Calculated properties

[r²SCAN+D3(BJ)] InS (R-3m) (remark: without LO-TO splitting): highest optical phonon frequency at Γ = 298 cm-1 [measured: InS (Pnnm): highest zone-centre phonon 317.6 cm⁻¹ (single crystal, 300 K, Raman scattering)]
[MACE-MPA-0 (machine-learned potential)] rhombohedral ScZn3InO6 (No. 160) (remark: without LO-TO splitting): highest optical phonon frequency at Γ = 609 cm-1
[SevenNet-l3i5 (machine-learned potential)] rhombohedral Zr2Au3In2 (No. 166) (remark: doubtful: it relaxed to a cell whose proportions differ from the given one's by over 8%; without LO-TO splitting): highest optical phonon frequency at Γ = 159 cm-1
[PBEsol] tetragonal RbLiWO4 (No. 82) (remark: without LO-TO splitting): highest optical phonon frequency at Γ = 945 cm-1
[r²SCAN] monoclinic Ba4RhAsBrCl (No. 10), [010] axis strained uniaxially by +1% (remark: without LO-TO splitting): highest optical phonon frequency at Γ = 151 cm-1
[PET-OMAD-S (machine-learned potential)] rhombohedral Nb2B (No. 166), same cell size and shape as Zr2B (remark: without LO-TO splitting): highest optical phonon frequency at Γ = 681 cm-1
[HSE06] cubic Fr2MoAgCl6 (No. 225), same cell size and shape as Fr2MoAgBr6 (remark: without LO-TO splitting): highest optical phonon frequency at Γ = 264 cm-1
[PET-OMat-S (machine-learned potential)] cubic CrIr3 (No. 221), (110)-plane biaxial strain: +1.5% (remark: without LO-TO splitting): highest optical phonon frequency at Γ = 177 cm-1
[PBEsol] orthorhombic In3AlAs3Sb (No. 25) (remark: without LO-TO splitting): highest optical phonon frequency at Γ = 331 cm-1
[PBEsol+D3(BJ)] tetragonal AgAl3As2Te2 (No. 115) (remark: without LO-TO splitting): highest optical phonon frequency at Γ = 380 cm-1
[HSE06] BiMoN3 (Cmcm) (remark: without LO-TO splitting): highest optical phonon frequency at Γ = 935 cm-1
[PET-OMat-S+D3(BJ) (machine-learned potential)] monoclinic AsSb3Se4Te2 (No. 6) (remark: without LO-TO splitting): highest optical phonon frequency at Γ = 191 cm-1
[PET-OMAD-S (machine-learned potential)] orthorhombic Cu2HgGeSe2Te2 (No. 42) (remark: without LO-TO splitting): highest optical phonon frequency at Γ = 234 cm-1
[PET-OMat-S (machine-learned potential)] tetragonal MoIrGeSi (No. 99) (remark: without LO-TO splitting): highest optical phonon frequency at Γ = 305 cm-1
[HSE06] orthorhombic Be2Mg2STe3 (No. 25) (remark: without LO-TO splitting): highest optical phonon frequency at Γ = 509 cm-1
[PET-OMat-S (machine-learned potential)] tetragonal ordered NiIn0.25Al0.75 (No. 123) (remark: without LO-TO splitting): highest optical phonon frequency at Γ = 361 cm-1
[HSE06+D3] TeAsF (P3m1) (remark: without LO-TO splitting): highest optical phonon frequency at Γ = 273 cm-1
[PBEsol] orthorhombic IrPt3 (No. 47) (remark: without LO-TO splitting): highest optical phonon frequency at Γ = 196 cm-1
[PBEsol] tetragonal PtZn2Ga (No. 123) (remark: without LO-TO splitting): highest optical phonon frequency at Γ = 233 cm-1
[r²SCAN] InGa4P2Sb3 (R3m) (remark: without LO-TO splitting): highest optical phonon frequency at Γ = 354 cm-1
[PBEsol] LaGeN2F (Cmcm), -1.6% uniaxial strain along [100] (remark: without LO-TO splitting): highest optical phonon frequency at Γ = 956 cm-1
[PBEsol] L12 Fe3Ga (Pm-3m), +2% biaxial strain in the (001) plane (remark: without LO-TO splitting): highest optical phonon frequency at Γ = 305 cm-1
[HSE06] rhombohedral ordered Cd0.75Hg0.25Te (No. 160), [1-100] axis strained uniaxially by +1.5% (remark: without LO-TO splitting): highest optical phonon frequency at Γ = 154 cm-1
[vdW-DF3-opt2] tetragonal lead diselenide (PbSe2) (No. 136) (remark: without LO-TO splitting): highest optical phonon frequency at Γ = 148 cm-1